DFT results

Q: What does r2SCAN meta-GGA give for CoThS3 [Cmcm]?
A: The computed VBM–CBM gap is 0.79 eV.

Task: estimate the DFT (PBE) result for orthorhombic TaNb4Si2B [Fmmm, #69].
Answer: atomic volume 15.3 Å³/atom

Task: estimate the r2SCAN meta-GGA result for the (01-12) rhombohedral ZrNbIr2Sn2 surface [R3m, #160].
Answer: surface formation energy 1.71 J/m2

Task: estimate the r2SCAN meta-GGA result for hexagonal CsGdPt6Be2 [P6/mmm, #191].
Answer: largest atom-resolved magnetic moment 7.02 Bohr magnetons, magnetization 0.37 T, modulus of the electron spin polarization P(EF) 9 % and energy gain of the FM state over the most stable alternative spin configuration 1 meV per magnetic atom

Q: What does optB86b-vdW give for HBr phase III?
A: The atomic volume is 21.8 Å³/atom.
In experiments on it, the volume is 23.36 Å³/atom (diffraction).

Q: What does r2SCAN meta-GGA give for tetragonal LaPO4 [I4_1/a, #88]?
A: The magnetic moment is 0.00 μB/atom.

Q: What does r2SCAN meta-GGA give for tetragonal ThSnI [P4/nmm, #129]?
A: The rigidity modulus is 18 GPa and the tensile modulus is 46 GPa.

Task: estimate the HSE06 hybrid DFT result for rhombohedral Li5SbS [R3m, #160].
Answer: computed Eg^dir 1.45 eV

Q: What does r²SCAN+rVV10 give for monoclinic NaH4BO4 [P2_1, #4]?
A: The ΔHf is -1.64 eV per atom.
Measurements on NaH4BO4 (P-1) find a formation enthalpy of -378 kcal/mol (298 K).

Task: estimate the r2SCAN meta-GGA result for tetragonal CaV2O4 [I4_1/a, #88].
Answer: ΔHf -2.81 eV per atom

Q: What does r²SCAN+U give for rhombohedral NaMnCl3 [R3c, #161]?
A: The largest atom-resolved magnetic moment is 4.48 Bohr magnetons, the magnetization is 0.00 T and the energy gain of the FM state over the most stable alternative spin configuration is -26 meV per magnetic atom.

Task: estimate the r²SCAN+U result for monoclinic V2O5 [C2/m, #12].
Answer: ΔHf -2.29 eV per atom
As measured, V2O5 (Pmmn) has a formation enthalpy of -370.6 kcal/mol (298.15 K).

Task: estimate the DFT (PBE) result for tetragonal Ta3Co [I4/mcm, #140].
Answer: ΔHf 0.18 eV per atom

Q: What does DFT (PBEsol) give for Ni2Ag15O3 [P-3m1]?
A: The atomic volume is 14.8 Å³/atom.

Task: estimate the r2SCAN meta-GGA result for Cs2AuAlAs2 [P42/m].
Answer: atomic volume 33.0 Å³/atom

Q: What does r2SCAN meta-GGA give for LaNi2AsN [Cmcm]?
A: The ΔHf is -0.83 eV per atom.